Calculated properties

Calculations on ScAuAg (I4mm) with PBEsol (remark: without LO-TO splitting) yield a top optical phonon of 224 cm-1.
Calculations on AgTlTe (#62) (-0.8% biaxial strain in the (001) plane) with r2SCAN (remark: without LO-TO splitting) yield a top optical phonon of 128 cm-1.
With r2SCAN, we obtain for CsAlSeS (#40) (+0.5% uniaxial strain along [001]) (remark: without LO-TO splitting) a top optical phonon of 501 cm-1.
With LDA, we obtain for LiVTe2 (P63/mmc) (+1% biaxial strain in the (0001) plane) (remark: without LO-TO splitting) a top optical phonon of 341 cm-1.
Calculations on Pt7Ni2 (P-31m) (at 5 GPa) with PET-OMat-S (machine-learned potential) (remark: without LO-TO splitting) yield a top optical phonon of 214 cm-1.
Calculations on alpha-CO (#198) (at 0.5 GPa) with PET-OMat-S+D3(BJ) (machine-learned potential) (remark: without LO-TO splitting) yield a top optical phonon of 2136 cm-1. As measured, CO (P213) at ambient pressure has a highest zone-centre phonon of 2139 cm⁻¹ (Raman scattering).
Calculations on NaCl-type GaTe (-1% uniaxial strain along [111]) with r2SCAN (remark: without LO-TO splitting) yield a top optical phonon of 76 cm-1. In experiments on unstrained GaTe (monoclinic layered, C2/m), the highest zone-centre phonon is 283 cm⁻¹ (single crystal, 300 K, micro-Raman).
Calculations on NaLi2SbBr6 (R-3) with PBEsol (remark: without LO-TO splitting) yield a top optical phonon of 273 cm-1.
With PET-MAD-S 1.6+D3(BJ) (machine-learned potential), we obtain for In6PSb5 (#21) (+2.25% shear strain between [100] and [010]) (remark: without LO-TO splitting) a top optical phonon of 288 cm-1.
With LDA, we obtain for Sn5SSe2Te2 (#160) (remark: without LO-TO splitting) a top optical phonon of 198 cm-1.
Calculations on V2CO (#123) with PBEsol (remark: not the ground state; without LO-TO splitting) yield a top optical phonon of 556 cm-1.
Calculations on Ca6GeO8 (#225) with PET-OMat-S+D3(BJ) (machine-learned potential) (remark: without LO-TO splitting) yield a top optical phonon of 514 cm-1.